Computed values

| formula | space group | system | observed | theory | remark | result |
|---|---|---|---|---|---|---|
| IrCoNi2Si4 | Pm | -3% biaxial strain in the (001) plane | - | GGA-PBEsol | - | distance from silicon to the furthest atom in its first coordination sphere 2.599 Å; out-of-plane strain ε_⊥ for the (001) orientation 3.024 % |
| AlB3N4 | Imm2 | at 2 GPa | - | PBE+D3(BJ) | - | conduction-band effective mass 0.55 m₀ |
| Al4CuRh | #65 | pressure: 5 GPa | - | GGA-PBEsol | - | calculated energy band gap 0.00 eV |
| ordered Hf0.25Zr0.25Ti0.5Si | #6 | uniaxially strained by +3% along [010] | - | AM05 | - | calculated energy band gap 0.00 eV |
| Pb2SeTe | R-3m | +0.5% biaxial strain in the (0001) plane | unstrained PbSe0.5Te0.5 (alloy, Fm-3m): band gap = 0.3 eV (300 K, optical gap) | PBEsol0 | - | calculated energy band gap 1.54 eV |
| GaSb-I | - | under biaxial strain of +1.5% in the (001) plane | - | MACE-MPA-0 (machine-learned potential) | - | lowest zone-centre optic mode frequency (negative when imaginary) 195.0 cm^-1 |
| ordered Ba0.5Ca0.5RuO3 | #121 | - | - | GGA-PBE | - | volume per atom 12.6 A^3/atom |
| CsNaGe2Br6 | Pm | - | - | r²SCAN | - | theoretical density 3.650 g/cm³; mean nearest-neighbor separation 2.660 Å; lattice constant a 6.221 Å; lattice parameter b 7.556 Å; cell parameter along the c axis 8.026 Å; lattice angle β of the conventional cell 109.7 deg |
| Pb3Pt2S4Se | #8 | - | - | GGA-PBEsol | - | electronic density of states near the Fermi level (within about 0.2 eV) 0.385 states/eV per atom |
| vacancy-ordered double perovskite Br6Rb2Sn | - | (001) plane strained biaxially by -2.25%, remaining dimensions unchanged | - | GLLB-SC | - | calculated lowest direct bandgap 2.550 eV |
| zinc blende Si0.5Ge0.5 | - | under biaxial strain of +1.6% in the (110) plane | - | Tersoff (force field) | - | lowest zone-centre optic mode frequency (negative when imaginary) 428.0 cm^-1 |
| ordered In0.5Ga0.5P0.5As0.5 | #6 | under biaxial strain of -1.2% in the (100) plane | - | GGA-PBEsol | - | E(ε) − E(0) 2.403 meV per atom; average in-plane stress (tensile positive) -1.249 GPa |
| MoSSe | Cm | at 1.5 GPa | - | PBE+D3(BJ) | - | lattice constant a 25.07 Å; lattice parameter b 3.197 Å; cell parameter along the c axis 5.533 Å; theoretical density 6.354 g/cm³; mean nearest-neighbor separation 2.436 Å; min. Se–1NN distance 2.509 Å |
| Cu2O4SnZn | #164 | - | - | PBE+U | doubtful: the smearing may have much effect on the result | net magnetic moment μ 0.00 μ_B/atom |
| SiC | Amm2 | - | SiC (3-layer polytype, F-43m): highest zone-centre phonon = 795 cm⁻¹ (Raman) | GGA-PBEsol | without LO-TO splitting | top zone-centre optical mode 887 cm^-1 |
| GeO6SiZr | #3 | pressure: 10 GPa | - | r²SCAN | doubtful | m_h* (harmonic average over directions) 2.527 m₀ |
| In3Ga2P4As | R3m | - | - | MACE-MPA-0 (machine-learned potential) | - | Voigt–Reuss–Hill shear modulus 30.26 GPa; VRH-averaged elastic modulus E 78.78 GPa; elastic constant C11 113.4 GPa; elastic constant C12 45.35 GPa; elastic constant C13 38.61 GPa; elastic constant C33 123.6 GPa |
| CGe3Si4 | #38 | uniaxially strained by -3% along [100] | - | GFN1-xTB (tight binding) | - | electronic density of states near the Fermi level (within about 0.2 eV) 0.160 states/eV per atom; E(ε) − E(0) 5.620 meV per atom; stress along the uniaxial loading direction (positive for tension) -3.164 GPa |
| CuNiP | #189 | - | - | SevenNet-l3i5 (machine-learned potential) | doubtful: it relaxed to a cell whose proportions differ from the given one's by over 8% | ΔE_f -0.18 eV per atom |
| B4N3Sb | #12 | - | - | rVV10 | - | theoretical density 3.292 g/cm³; mean nearest-neighbor separation 1.557 Å; lattice constant a 37.59 Å; lattice parameter b 2.579 Å; cell parameter along the c axis 4.332 Å; lattice angle β of the conventional cell 95.79 deg |
| Al5InN6 | #8 | under biaxial strain of +2.4% in the (100) plane | - | revTPSS | doubtful | m_h* (harmonic average over directions) 1.001 m₀ |
| W3NbSe2Te6 | Pm | - | - | SCAN | doubtful: it includes the strain energy of another functional's geometry | ΔE_f -0.26 eV per atom |
| RbLiF2 | C2/c | +2.4% uniaxial strain along [100], other dimensions held | - | r²SCAN | - | calculated lowest direct bandgap 7.202 eV |
| AlGa3In2P6 | #8 | pressure: 9 GPa | - | r2SCAN+D3(BJ) | doubtful: the average over energy may be far from the value at the Fermi level itself, and can even change the other way | electronic density of states near the Fermi level (within about 0.4 eV) 0.238 states/eV per atom |